Simulation summary

Q: What does r2SCAN give for Ir₄YLa (F4̄3m)?
A: The phonon-limited resistivity at 300 K is 77.8 μΩ cm.

Task: estimate the PBEsol result for NaInSnF6 (P312) (+1% biaxial strain in the (0001) plane, other dimensions held) (remark: without LO-TO splitting).
Answer: highest zone-center phonon 517 cm⁻¹

Task: estimate the r2SCAN+D3(BJ)-ATM result for MgSrS₄ (I222).
Answer: volume 21.8 Å³ per atom

Task: estimate the PBEsol result for PbCd4Te4Se (Imm2).
Answer: electron effective mass 0.35 electron masses

Task: estimate the HSE06 result for Li2BaHfO4 (I-42m) (remark: without LO-TO splitting).
Answer: highest zone-center phonon 700 cm⁻¹

Task: estimate the PBEsol result for Ga₂Ti₆C (P4/mmm).
Answer: density of states within about 0.2 eV of the Fermi level 1.019 states/eV per atom

Q: What does AM05 give for BiCsN (C2/m)?
A: The density of states within about 0.2 eV of the Fermi level is 0.580 states/eV per atom.

Task: estimate the HSE06 result for ordered BeCdSe₀.₅Te₁.₅ (Fmm2).
Answer: theoretical band gap 2.18 eV

Q: What does r2SCAN give for SnSr₃Se₄ (Cmmm) (remark: without LO-TO splitting)?
A: The highest zone-center phonon is 165 cm⁻¹.

Q: What does HSE06 give for Sn₂BeMgP₂As₂ (P1) (+1% biaxial strain in the (001) plane)?
A: The theoretical band gap is 1.48 eV.

Task: estimate the HSE03 result for AgCoZnGa (F-43m).
Answer: theoretical band gap 0.00 eV

Q: What does GFN1-xTB (tight binding) give for h-BN (P6₃/mmc) (+1.2% uniaxial strain along [1-100])?
A: The volume is 9.4 Å³ per atom.
When unstrained BN (P63/mmc) is measured, the volume is 9.04 Å³/atom (diffraction).

Task: estimate the PBEsol result for Sn₂Au₂InAg (R3m).
Answer: resistivity times mean free path, ρλ (in the basal plane) 13.50 10⁻¹⁶ Ω m², resistivity times mean free path, ρλ (along c) 14.72 10⁻¹⁶ Ω m², Poisson's ratio (Hill average) 0.423, longitudinal speed of sound in a polycrystal 3.095 km/s, transverse speed of sound in a polycrystal 1.127 km/s and elastic Debye temperature 134.4 K

Task: estimate the GAM result for trigonal BaSi₂ (+5.4% shear strain between [0001] and [1-100]).
Answer: density of states within about 0.2 eV of the Fermi level 0.524 states/eV per atom, mean Fermi velocity 5.637 10⁵ m/s, Drude plasma energy (mean over directions) 4.910 eV and resistivity times mean free path, ρλ (mean over directions) 13.84 10⁻¹⁶ Ω m²

Task: estimate the SG4 result for SnGe₂C (R3m).
Answer: density of states within about 0.4 eV of the Fermi level 0.102 states/eV per atom

Q: What does r2SCAN give for SnPb₂Mg₂S₅ (R3m) (-2.4% uniaxial strain along [0001])?
A: The theoretical smallest direct gap is 0.942 eV.

Q: What does PBEsol give for Pd₃AuW₂ (Pmm2)?
A: The elastic Debye temperature is 356.7 K.

Task: estimate the PBEsol result for VTiCSi (Pmm2).
Answer: lowest optical phonon at the zone centre (negative if imaginary) 28.00 cm⁻¹

Task: estimate the r2SCAN+D3(BJ) result for MoLiNa₂F₆ (Fm3̄m).
Answer: largest spin moment on one atom 1.922 μB

Task: estimate the MS-PBEl result for Al₃AgLa₂CaGe₂ (Amm2).
Answer: formation energy -0.59 eV per atom

Task: estimate the PET-OMat-S (machine-learned potential) result for GeCdSn₂SbAs₃ (Cm).
Answer: lowest optical phonon at the zone centre (negative if imaginary) 42.21 cm⁻¹

Task: estimate the rev-vdW-DF2 result for ZrS₃ (P2₁/m) (-2.4% biaxial strain in the (001) plane).
Answer: energy relative to the unstrained cell 11.27 meV/atom and mean in-plane stress, positive in tension -3.757 GPa

Q: What does SCAN give for Ag₂NaTlSe₂ (P3̄m1) (remark: doubtful: it includes the strain energy of another functional's geometry)?
A: The formation energy is -0.46 eV per atom.

Task: estimate the r2SCAN result for Y4HfZrN6 (C2/m).
Answer: density of states within about 0.4 eV of the Fermi level 0.186 states/eV per atom